Calculated properties

When the zirconium niobium carbide ZrNb3C4 in No. 166 is calculated with DFT (r2SCAN), the density is 7.44 g/cm³, the energy above competing phases is 9 meV/atom, the cohesive energy is 7.67 eV/atom and the states at Fermi level is 0.34 per eV per atom.

We ran an estimate of Ce³⁺'s light (PBEsol ΔSCF and a learned potential's force constants) on AcH2N2Na in No. 12 and found that its estimated Stokes shift of Ce³⁺ is 0.30 eV and its estimated width of each of Ce³⁺'s two emission bands at 300 K is 237 meV.

We ran DFT (r2SCAN) on the (110) surface of barium beryllium oxide BaBeO2 in No. 122 and found that its surface energy is 0.16 J/m².

We ran DFT (r2SCAN) on KNbO6Te(001) surface in No. 46 and found that its surface energy is 0.93 J/m².

We ran DFT (r2SCAN) on Ir3PtP2 in I41md and found that its net magnetic moment is 0.00 μB per atom.

When AgZn19Ge20N40 in P1 is calculated with DFT (r2SCAN), the calculated band gap is 0.19 eV.

We ran r2SCAN+rVV10 on the barium phosphide Ba5P3 in No. 166 and found that its calculated band gap is 0.00 eV.

We ran r2SCANh on Al16N23PY8 in No. 6 and found that its formation energy is -1.61 eV per atom.

When NaBiS2 in C2/c is calculated with HSE06 with spin-orbit coupling, the excess of the least direct gap over the band gap by HSE06 with spin-orbit coupling is 0.12 eV and the narrowing of HSE06's band gap by spin-orbit coupling is 0.78 eV.

We ran DFT (r2SCAN) on the (10-10) surface of Co3Ni in P63/mmc (slab: large) and found that its adsorption energy of C by r2SCAN is 2.06 eV, its adsorption energy of O by r2SCAN is -0.21 eV and its adsorption energy of C less that of O by r2SCAN is 2.27 eV.

When actinium sesquioxide (Ac2O3) in No. 164 is calculated with hybrid DFT (HSE06), the calculated band gap is 4.94 eV.

We ran DFT (r2SCAN) on the (102) surface of barium lanthanum palladium silicide BaLaPd4Si4 in No. 123 (remark: perhaps lowered by a distortion) and found that its surface energy is 0.98 J/m².

We ran hybrid DFT (HSE06) on alpha-O5TiY2 and found that its volume is 13.3 Å³ per atom.

When BaKO6ScW(001) surface in No. 129 is calculated with DFT (r2SCAN), the ionization potential is 4.38 eV.

When the nickel tungsten sulfide NiW4S8 in No. 186 is calculated with r2SCANh, the calculated band gap is 0.73 eV.

We ran DFT (r2SCAN) on ordered HfSn0.5Si0.5 in No. 51 and found that its net magnetic moment is 0.00 μB per atom.

We ran DFT (r2SCAN) on the yttrium copper oxide YCu3O4 in No. 223 and found that its formation energy is -1.62 eV per atom.

We ran DFT (PBEsol) on the (210) surface of barium palladium silicide BaPdSi in No. 198 and found that its surface energy is 0.98 J/m².

When the tin tantalum oxide Sn3Ta4O16 in No. 217 is calculated with hybrid DFT (HSE06), the formation energy is -2.29 eV per atom.

We ran DFT (r2SCAN) on zirconium diarsenide (ZrAs2) in No. 62 and found that its formation energy is -0.96 eV per atom.

We ran r2SCAN+rVV10 on ordered CuGa0.75Al0.25Te2(001) surface in No. 5 and found that its surface energy is 0.50 J/m².

When CsRh4GeSiAs in P4/nmm is calculated with DFT (r2SCAN), the calculated band gap is 0.00 eV.

When the strontium zinc iridium oxide Sr2ZnIrO6 in No. 87 is calculated with r2SCAN+rVV10, the calculated band gap is 0.59 eV.

When pyrochlore gadolinium ruthenate is calculated with a search for hops corrected in HSE06 (with a learned potential, which alone relaxed some or all structures), the migration barrier for interstitial Cu along the easiest path, by HSE06 is 2.02 eV.